* FeRhPt4 (Amm2), on the lattice of FeRhNi4: r²SCAN calculated energy gap 0.00 eV
* Ga2AsSb (P3m1), +2.4% uniaxial strain along [11-20], other dimensions held: r2SCAN+D3(BJ) energy difference ΔE with respect to the unstrained lattice 4.908 meV per atom, applied uniaxial stress (σ > 0 for tension) 2.564 GPa
* CsRbCdZn2O4 (Cm): r²SCAN m_e* 0.34 m0
* trigonal YScZr (P3m1): GGA-PBEsol calculated energy gap 0.00 eV
* Si2ClF5 (I4mm): r²SCAN atomic volume 20.7 Å³ per atom
* Ca3SiO (Imma), +2% biaxial strain in the (001) plane, other dimensions held: r2SCAN+D3(BJ) calculated energy gap 0.28 eV [experiment: unstrained Ca3SiO (Imma): band gap = 0.87 eV (powder, diffuse reflectance)]
* trigonal B₃N₂Sb (P3m1): HSE06 density of electronic states g(E) within roughly 0.2 eV on either side of the Fermi level 0.122 states/eV per atom
* trigonal BaMg₂SbBi (P3m1): HSE06 calculated smallest direct gap 1.517 eV
* rhombohedral In₃Al₄Sb₇ (R3m): r2SCAN+rVV10+SOC atomic volume 31.4 Å³ per atom
* trigonal FeCo₄Mn (P3m1): AM05 (remark: doubtful) net magnetization 1.21 μB per atom
* cubic In₄AsP₃ (Pm-3m), ε_[110] = -2%, uniaxial: HSE06 lowest zone-center optical phonon frequency (negative if imaginary) 40.52 cm⁻¹
* tetragonal BaIn₂Ga₂ (I4/mmm), under 4 GPa: HSE06 lowest zone-center optical phonon frequency (negative if imaginary) 27.58 cm⁻¹
* orthorhombic CsCaBr₂Cl (Cmmm): PBEsol+D3(BJ) atomic volume 31.5 Å³ per atom
* rhombohedral IrNiSi₄ (R-3m): GGA-PBEsol lowest zone-center optical phonon frequency (negative if imaginary) 80.94 cm⁻¹
* rhombohedral AlN (R3m): r²SCAN static relative permittivity 8.1 [experiment: AlN (hexagonal, P63mc): static permittivity = 8.9 (at 1 MHz)]
* Sc2CuGa (P4/mmm): GGA-PBEsol (remark: doubtful) average band velocity magnitude at E_F 2.909 10⁵ m/s
* tetragonal MgCdZn₂S₄ (I-42m): BLYP m_e* 0.18 m0
* Ba2SrCdS4 (Cmmm): WC (remark: doubtful: it includes the strain energy of another functional's geometry) E_form -1.63 eV atom⁻¹
* rhombohedral Sc₂ZnHfO₆ (R3): HSE06 calculated energy gap 6.07 eV
* rhombohedral Ba₃Sc₄O₉ (R-3): MACE-MPA-0+D3(BJ) (machine-learned potential) E_form -3.45 eV atom⁻¹
* rhombohedral CdHgSeTe (R3m): LDA lowest zone-center optical phonon frequency (negative if imaginary) 20.50 cm⁻¹
* monoclinic MoWS₆ (C2/m): PET-MAD-S 1.6 (machine-learned potential) E_form -0.39 eV atom⁻¹
* Sr4Ag3AuP2Sb2 (Imm2): HSE06 density of electronic states g(E) within roughly 0.4 eV on either side of the Fermi level 0.035 states/eV per atom, mixing energy relative to Sr₂Ag₂PSb and Sr₂Au₂PSb in the P-6m2 structure 7.074 meV per atom
* monoclinic IrTeS₂ (C2/m): SCAN+rVV10 density of electronic states g(E) within roughly 0.4 eV on either side of the Fermi level 0.260 states/eV per atom